{"formula": "B2 RuAl", "sg": "Pm-3m", "xc": "revPBE", "average DOS within approximately ±0.2 eV of the Fermi level [states/eV per atom]": 0.831, "average band velocity magnitude at E_F [10⁵ m/s]": 5.330, "isotropic shear modulus μ (Hill approximation) [GPa]": 105.1, "Young's modulus (Voigt–Reuss–Hill average) [GPa]": 267.6, "second-order elastic constant C11 [GPa]": 305.3, "second-order elastic constant C12 [GPa]": 141.9, "lab value": "shear modulus 106 GPa (polycrystal, experimental column of Table 8), Young's modulus 271 GPa (polycrystal, experimental column of Table 8)"}
{"formula": "HfNb2CN2", "sg": "P-3m1, no. 164", "xc": "LDA (VWN)", "average DOS within approximately ±0.2 eV of the Fermi level [states/eV per atom]": 0.365}
{"formula": "VNb2TaC4", "sg": "R3m, no. 160", "xc": "optB88-vdW", "average DOS within approximately ±0.2 eV of the Fermi level [states/eV per atom]": 0.405}
{"formula": "AlB2", "sg": "P6/mmm", "xc": "PBE", "average DOS within approximately ±0.2 eV of the Fermi level [states/eV per atom]": 0.124}
{"formula": "Ti5CN4", "sg": "I4/m, no. 87", "xc": "r2SCAN", "average DOS within approximately ±0.2 eV of the Fermi level [states/eV per atom]": 0.387}
{"formula": "Si2CGe", "sg": "P-4m2, no. 115", "case": "-1% (001) biaxial strain", "xc": "r2SCAN", "average DOS within approximately ±0.2 eV of the Fermi level [states/eV per atom]": 0.145, "strain energy [meV atom⁻¹]": 2.170, "mean biaxial stress (tension positive) [GPa]": -1.940}
{"formula": "HfZr", "sg": "Cmmm", "xc": "PBE+rVV10L", "average DOS within approximately ±0.2 eV of the Fermi level [states/eV per atom]": 1.603}
{"formula": "Sr2FeMnO6", "sg": "Fm-3m, no. 225", "xc": "LDA", "average DOS within approximately ±0.2 eV of the Fermi level [states/eV per atom]": 0.415, "spin polarization near the Fermi level [%]": 44.98, "largest atomic spin magnetic moment [μ_B]": 2.626}
{"formula": "GaZn2", "sg": "I4/mmm, no. 139", "xc": "LAK", "remark": "doubtful: the k-mesh, or the interpolation on it, may be too coarse", "average DOS within approximately ±0.2 eV of the Fermi level [states/eV per atom]": 0.258}
{"formula": "PtTe", "sg": "R-3m, no. 166", "xc": "vdW-DF-cx", "average DOS within approximately ±0.2 eV of the Fermi level [states/eV per atom]": 0.515, "average band velocity magnitude at E_F [10⁵ m/s]": 7.455}
{"formula": "Y3Hf3CoHg2", "sg": "Amm2", "case": "-2.4% uniaxial strain along [010]", "xc": "PBEsol", "average DOS within approximately ±0.2 eV of the Fermi level [states/eV per atom]": 1.283, "strain energy [meV atom⁻¹]": 2.646, "axial stress under uniaxial loading (tensile positive) [GPa]": -1.462}
{"formula": "HfTi3Al2C2", "sg": "P3m1, no. 156", "xc": "r2SCAN", "average DOS within approximately ±0.2 eV of the Fermi level [states/eV per atom]": 0.330}
{"formula": "bcc Nb", "xc": "optB88-vdW", "average DOS within approximately ±0.2 eV of the Fermi level [states/eV per atom]": 1.548, "average band velocity magnitude at E_F [10⁵ m/s]": 5.514}
{"formula": "ZrWN2", "sg": "R-3m, no. 166", "xc": "MS2", "average DOS within approximately ±0.2 eV of the Fermi level [states/eV per atom]": 0.473, "average band velocity magnitude at E_F [10⁵ m/s]": 6.143}
{"formula": "LaFePtSn2", "sg": "I-4m2, no. 119", "xc": "PBEsol", "average DOS within approximately ±0.2 eV of the Fermi level [states/eV per atom]": 0.927, "spin polarization near the Fermi level [%]": -47.19, "largest atomic spin magnetic moment [μ_B]": 2.478}
{"formula": "TiBi", "sg": "P63/mmc", "xc": "LDA (VWN)", "average DOS within approximately ±0.2 eV of the Fermi level [states/eV per atom]": 0.963, "average band velocity magnitude at E_F [10⁵ m/s]": 2.166}
{"formula": "AuSe", "sg": "Fm-3m, no. 225", "xc": "PBE+D4", "average DOS within approximately ±0.2 eV of the Fermi level [states/eV per atom]": 0.463, "energy relative to the C2/m (form 1) phase [meV atom⁻¹]": 72.91}
{"formula": "PbHgSSe", "sg": "Pmm2", "xc": "PBEsol", "average DOS within approximately ±0.2 eV of the Fermi level [states/eV per atom]": 0.192, "average band velocity magnitude at E_F [10⁵ m/s]": 6.445}
{"formula": "Sn2Si5Ge", "sg": "P3m1", "case": "-0.5% uniaxial strain along [11-20]", "xc": "PBE", "average DOS within approximately ±0.2 eV of the Fermi level [states/eV per atom]": 0.063}
{"formula": "Mn3FePd3Ni", "sg": "Imm2, no. 44", "xc": "PBEsol", "remark": "not the ground state", "average DOS within approximately ±0.2 eV of the Fermi level [states/eV per atom]": 0.820, "spin polarization near the Fermi level [%]": -59.68, "largest atomic spin magnetic moment [μ_B]": 3.646}
{"formula": "Cr3GaB4", "sg": "Pmmm, no. 47", "case": "+1.2% (001) biaxial strain", "xc": "PBE", "average DOS within approximately ±0.2 eV of the Fermi level [states/eV per atom]": 0.582}
{"formula": "V3BiSb", "sg": "R-3m, no. 166", "case": "(0001) in-plane biaxial strain of +1%, no out-of-plane cell relaxation", "xc": "PBEsol", "average DOS within approximately ±0.2 eV of the Fermi level [states/eV per atom]": 1.115, "strain energy [meV atom⁻¹]": 2.803, "mean biaxial stress (tension positive) [GPa]": 2.544}
{"formula": "Ba2TaRuO6", "sg": "P4/mmm", "xc": "PBEsol", "average DOS within approximately ±0.2 eV of the Fermi level [states/eV per atom]": 0.335, "spin polarization near the Fermi level [%]": -19.26, "largest atomic spin magnetic moment [μ_B]": 0.481}
{"formula": "Mg4MnN4", "sg": "P-43m", "xc": "PBEsol", "average DOS within approximately ±0.2 eV of the Fermi level [states/eV per atom]": 0.241, "spin polarization near the Fermi level [%]": 100}